## ZnCd2MgSe4 in Pm, point defect H_i[0], 32-atom cell
HSEsol results
calculated widest gap near the Fermi level: 1.008 eV
calculated gap between filled and empty levels: 0.571 eV
net spin moment of the cell: 1 μB
largest spin moment on one atom: 0.123 μB

## ordered Ga0.375Al0.625P in Amm2, point defect Si_Ga (site 2 of 2), 1 in 6
HSE06 results
calculated widest gap near the Fermi level: 1.964 eV
calculated gap between filled and empty levels: 0.000 eV

## TaCrCa2O6 in C2/m, point defect Cr_Ca[0], 40-atom cell
SOGGA11 results
remark: not the ground state
calculated widest gap near the Fermi level: 0.522 eV
calculated gap between filled and empty levels: 0.522 eV

## magnesium germanium phosphide (MgGeP2) in I-42d, point defect Bi_P, 12.5% Bi
PBEsol results
calculated widest gap near the Fermi level: 0.948 eV
calculated gap between filled and empty levels: 0.948 eV
experimental value: undoped MgGeP2 (sphalerite, F-43m): band gap 2.0 eV

## potassium indium tungstate (KInW2O8) in P-3m1, point defect V_O[0] (3-fold site), 36-atom cell
PBEsol results
calculated widest gap near the Fermi level: 3.117 eV
calculated gap between filled and empty levels: 3.117 eV

## Al2Te2ClI in Cm
rVV10 results
calculated widest gap near the Fermi level: 1.530 eV
calculated gap between filled and empty levels: 1.530 eV

## bismuth orthosilicate (Bi4Si3O12) in I-43d, point defect Se_Si, 1 in 6
HSE06 results
calculated widest gap near the Fermi level: 3.986 eV
calculated gap between filled and empty levels: 3.986 eV
experimental value: undoped Bi4Si3O12 (I-43d): optical gap 4.35 eV (single crystal, transmission cut-off wavelength)

## GaYSe2 in R-3m, point defect Se_Ga[0], 28-atom cell
B3LYP results
calculated widest gap near the Fermi level: 0.809 eV
calculated gap between filled and empty levels: 0.559 eV
net spin moment of the cell: 2.998 μB
largest spin moment on one atom: 1.298 μB

## MgCaPO4F in C2/c
r2SCAN+D4 results
calculated widest gap near the Fermi level: 6.662 eV
calculated gap between filled and empty levels: 6.662 eV

## PbCs2Cl2At2 in I4/mmm, point defect V_Cl[0], 35-atom cell
DD-RSH-CAM results
remark: doubtful
calculated widest gap near the Fermi level: 1.756 eV

## Cu2HgSiS4 in Pmn21
optB86b-vdW results
calculated widest gap near the Fermi level: 0.493 eV
calculated gap between filled and empty levels: 0.493 eV

## CaSnO3 in R-3
HSEsol results
calculated widest gap near the Fermi level: 4.921 eV
calculated gap between filled and empty levels: 4.921 eV
experimental value: band gap 4.4 eV (powder, optical absorption)

## Al2GaAs3 in P63mc, point defect P_As (next to 4 Al), 1 in 24
r2SCAN+D3(BJ)-ATM results
calculated widest gap near the Fermi level: 1.507 eV
calculated gap between filled and empty levels: 1.507 eV

## ordered Ga0.375Al0.625N in Pm
MS2 results
calculated widest gap near the Fermi level: 3.423 eV
calculated gap between filled and empty levels: 3.423 eV

## AgLaSrSTe2 in Cmcm, point defect As_Te, 1 in 12
HSE06 results
remark: doubtful: a missing or small moment may come from starting with too little spin, or none
calculated widest gap near the Fermi level: 1.360 eV

## NiKCsC4N4 in C2/c
r2SCAN+rVV10 results
calculated widest gap near the Fermi level: 3.382 eV
calculated gap between filled and empty levels: 3.382 eV

## Zn3Cd2Mg3O8 in P3m1, point defect Zn_Mg[0] (site 3 of 3), 48-atom cell
HSE06 results
calculated widest gap near the Fermi level: 2.131 eV
calculated gap between filled and empty levels: 2.131 eV

## ordered In0.875Ga0.125As in Cm
HSE06 results
calculated widest gap near the Fermi level: 0.425 eV
calculated gap between filled and empty levels: 0.425 eV

## Cu2SiS3 in Cmc21, point defect Sb_Cu, 1 in 12
MN12-SX results
calculated widest gap near the Fermi level: 1.379 eV
calculated gap between filled and empty levels: 1.379 eV
experimental value: undoped Cu2SiS3 (phase not stated): band gap 2.56 eV

## ordered Sn0.5Si2.5N4 in Pm, point defect Ge_Si (site 5 of 5), 1 in 10
r2SCAN results
calculated widest gap near the Fermi level: 3.430 eV
calculated gap between filled and empty levels: 3.430 eV

## Sr3CuPtO6 in C2/c, Cr substituting for Pt, 1 in 4
PBEsol+U results
remark: not the ground state; doubtful
calculated widest gap near the Fermi level: 0.790 eV

## thoreaulite (SnTa2O6)
HSE06 results
calculated widest gap near the Fermi level: 3.130 eV
calculated gap between filled and empty levels: 3.130 eV

## ordered In0.5Ga0.5F3 in P-31c, point defect In_Ga[0], 48-atom cell
PBEsol results
calculated widest gap near the Fermi level: 4.386 eV
calculated gap between filled and empty levels: 4.386 eV

## TlSnGaF6 in P3, Pb substituting for Sn, 1 in 6
HSE06 results
calculated widest gap near the Fermi level: 5.470 eV
calculated gap between filled and empty levels: 5.470 eV

## BiAuOSe in P21, point defect As_Se (site 1 of 2), 1 in 8
HSE06 results
calculated widest gap near the Fermi level: 0.484 eV
calculated gap between filled and empty levels: 0.000 eV

## Fe2Cs6O5 in Cm, point defect K_Cs (18-fold site), 1 in 12
HSE06 results
calculated widest gap near the Fermi level: 2.617 eV
calculated gap between filled and empty levels: 2.617 eV
net spin moment of the cell: 0.000 μB
largest spin moment on one atom: 3.399 μB

## In4Ga4As3Sb5 in Pmm2
HSE06 results
calculated widest gap near the Fermi level: 0.227 eV
calculated gap between filled and empty levels: 0.227 eV

## CuScCaS2Te in Cmcm, point defect Cu_i[0], 36-atom cell
HSE06 results
calculated widest gap near the Fermi level: 0.771 eV
calculated gap between filled and empty levels: 0.000 eV

## Al3Ga4As4Sb3 in P1
PBEsol results
calculated widest gap near the Fermi level: 0.382 eV
calculated gap between filled and empty levels: 0.382 eV

## InAsS3 in Pnma, Sb substituting for As, 1 in 8
DD-RSH-CAM results
calculated widest gap near the Fermi level: 1.736 eV
calculated gap between filled and empty levels: 1.736 eV

## NbCu3S2Te2 in Cmm2, point defect O_S, 1 in 8
HSE06 results
calculated widest gap near the Fermi level: 1.796 eV
calculated gap between filled and empty levels: 1.796 eV

## thortveitite (Sc2Si2O7) in C2/m, Pd substituting for Sc, 25% Pd
DSH results
remark: doubtful
calculated widest gap near the Fermi level: 4.008 eV